DFT results

Sn<sub>2</sub>NbS<sub>2</sub>Se<sub>4</sub> (space group P3m1, trigonal); hybrid DFT (HSE06); computed E<sub>g</sub>: 0.00 eV
Ga<sub>6</sub>AuLa (space group P4/mmm, tetragonal); DFT-PBEsol; wavenumber of the lowest-lying optical phonon at the Brillouin zone centre (negative if imaginary): 45.14 1/cm
In<sub>4</sub>NAs<sub>2</sub>P (space group R3m, rhombohedral); r²SCAN+rVV10 (remark: doubtful: it includes the strain energy of another functional's geometry); ΔE<sub>f</sub>: -0.14 eV/atom
InScSe<sub>2</sub> (space group P6<sub>3</sub>/mmc, hexagonal), +1% equibiaxial strain in (0001); DFT-PBEsol; wavenumber of the lowest-lying optical phonon at the Brillouin zone centre (negative if imaginary): 41.61 1/cm
CuNa<sub>2</sub>RbS<sub>2</sub> (space group I4/mmm, tetragonal); DFT (r2SCAN) (remark: without LO-TO splitting); ω<sub>max</sub>(Γ): 428 1/cm
Si<sub>5</sub>C<sub>3</sub> (space group I-42m, tetragonal), +3% uniaxial strain parallel to [001]; SevenNet-l3i5 (machine-learned potential); E(ε) − E(0): 5.099 meV atom⁻¹; σ (uniaxial, tension positive): 4.369 GPa
MgCd2S3 (space group P-3m1), +4.5% biaxial strain in the (0001) plane; AM05; E(ε) − E(0): 30.35 meV atom⁻¹; mean in-plane stress (negative in compression): 5.538 GPa
Nb<sub>3</sub>Hf<sub>2</sub>N<sub>4</sub> (space group P-3m1, trigonal); r²SCAN+SOC; average DOS within approximately ±0.2 eV of the Fermi level: 0.332 states/eV per atom
Si2C3 (space group I-4m2); PET-OMat-S (machine-learned potential); volume: 9.5 Å³/atom
Cu3As (space group Pm-3m); r²SCAN+D3(BJ); volume: 22.8 Å³/atom [observed: Cu3As (P-3c1): volume = 13.48 Å³/atom (diffraction)]
hexagonal Pd<sub>2</sub>Ge, sheared by +3.6% between the [0001] and [11-20] axes; DFT (r2SCAN) (remark: without LO-TO splitting); ω<sub>max</sub>(Γ): 244 1/cm
In<sub>2</sub>B<sub>3</sub>P<sub>4</sub>As (space group R3m, rhombohedral); WC (remark: doubtful: it includes the strain energy of another functional's geometry); ΔE<sub>f</sub>: -0.06 eV/atom